With r2SCAN+rVV10, we obtain for WC-type ZrS (P-6m2) an atomic volume of 17.8 Å³ per atom. Experimentally, ZrS (P4/nmm) has a volume of 19.88 Å³/atom (diffraction).
With r2SCAN+rVV10, we obtain for L-Mg2NF an atomic volume of 10.8 Å³ per atom. Measurements on it find a volume of 11.00 Å³/atom (diffraction).
Calculations on CaNH (R3m) with r2SCAN+rVV10 yield an atomic volume of 11.1 Å³ per atom.
With r2SCAN, we obtain for BaP8 (P-1) an atomic volume of 23.0 Å³ per atom.
With HSE06, we obtain for YAgO2 (P63/mmc) an atomic volume of 16.5 Å³ per atom.
Calculations on Al2GaLi (P4/mmm) with r2SCAN yield an atomic volume of 15.7 Å³ per atom.
Calculations on MgLaSb2 (P4/nmm) with r2SCAN+rVV10 yield an atomic volume of 27.9 Å³ per atom.
With vdW-DF-cx, we obtain for NbSbHS2 (P-6m2) an atomic volume of 18.5 Å³ per atom.